At the r²SCAN+rVV10 level, B1 Ba1 Bi1 O4 (Pnma) shows an enthalpy of formation of -2.45 eV/atom.
According to r²SCAN+rVV10, La2 O5 Sc2 (Imma) has an enthalpy of formation of -3.53 eV/atom.
At the r2SCAN level, La2 Pb1 Te4 (I-42d) shows an enthalpy of formation of -1.45 eV/atom.
At the r2SCAN level, CsHf2Sb3O12 (R-3c) shows an enthalpy of formation of -2.18 eV/atom.
According to r2SCAN, C4 Ga1 V8 (P-3m1) has an enthalpy of formation of -0.53 eV/atom.
According to HSE06+D3, Al2 Ge1 N4 Zn1 (I-42m) has an enthalpy of formation of -0.95 eV/atom.
According to r²SCAN+D4, orthorhombic silicon(IV) selenide has an enthalpy of formation of -0.50 eV/atom. As measured, SiSe2 (Ibam) has a formation enthalpy of -180 kJ/mol (298 K, thermochemical tables).
According to r2SCAN, thortveitite-type scandium digermanate has an enthalpy of formation of -2.76 eV/atom.
According to r²SCANh, As12 Be8 P4 Pb1 Sn7 (P1) has an enthalpy of formation of -0.25 eV/atom.
According to r²SCAN+rVV10, Hg2 O4 U1 (P2_1/c) (NM calculation) has an enthalpy of formation of -2.01 eV/atom.
At the r2SCAN level, Er1 Ge1 Ni1 Si2 (Cmmm) shows an enthalpy of formation of -0.68 eV/atom.
According to r²SCAN+rVV10, yttrium digermanate (P2_1/c) has an enthalpy of formation of -2.84 eV/atom.
At the r2SCAN level, Mg3Rh2Cd3 (P-62m) shows an enthalpy of formation of -0.30 eV/atom.
According to HSE06+D3, molybdenum oxide trifluoride (Cmcm) has an enthalpy of formation of -2.36 eV/atom.
According to r2SCAN, Ti2Zn2Al (I4/mmm) has an enthalpy of formation of -0.32 eV/atom.
At the r2SCAN level, Ba2 Cd1 O3 (Immm) shows an enthalpy of formation of -2.23 eV/atom.
According to r2SCAN, magnesium tungsten oxide (C2/m) has an enthalpy of formation of -2.61 eV/atom. As measured, MgWO4 (monoclinic, P2/c) has a formation enthalpy of -1515.9 kJ/mol, or -2.6185 eV/atom (298.15 K).
According to r²SCANh, As32 Hg7 Mg8 Pb1 Si16 (I-4) has an enthalpy of formation of -0.24 eV/atom.
According to HSE06, GeSi7 (P-43m) has an enthalpy of formation of 0.01 eV/atom.
According to HSE06+D3, ordered Ga0.5Al0.5P (P-4m2) has an enthalpy of formation of -0.59 eV/atom.
According to r2SCAN, rubidium-intercalated graphite (RbC8) has an enthalpy of formation of -0.06 eV/atom. When it is measured, the formation enthalpy is -11.6 kcal/mol (298 K).
At the r2SCAN level, Li1 N3 Ta2 (Immm) shows an enthalpy of formation of -1.30 eV/atom.
At the r2SCAN level, B16 Ga1 Pt15 (Cm) shows an enthalpy of formation of -0.16 eV/atom.
At the r²SCAN+rVV10 level, Cu1 F6 Pb1 (P-1) shows an enthalpy of formation of -2.02 eV/atom.
According to r2SCAN, lanthanum zirconium oxide (Fd-3m) has an enthalpy of formation of -3.80 eV/atom. As measured, it has a formation enthalpy of -4102 kJ/mol (powder, 298 K, high-temperature oxide melt drop solution calorimetry).
At the r2SCAN level, C1 O1 Rb1 (I4/mmm) shows an enthalpy of formation of -0.92 eV/atom.
According to r²SCAN+U, inverse spinel FeGa2O4 (Imma) has an enthalpy of formation of -1.98 eV/atom.
According to r²SCAN+rVV10, C3 Ti4 (C2/m) has an enthalpy of formation of -0.85 eV/atom.
According to r2SCAN, Y4TeS3 (P63/mmc) has an enthalpy of formation of -2.10 eV/atom.
At the r2SCAN level, CeCuSi2 (Cmcm) shows an enthalpy of formation of -0.62 eV/atom.
At the r²SCAN+rVV10 level, Au1 Ca1 (Cmcm) shows an enthalpy of formation of -0.81 eV/atom.
At the r2SCAN level, GeSiS3 (P21/c) shows an enthalpy of formation of -0.55 eV/atom.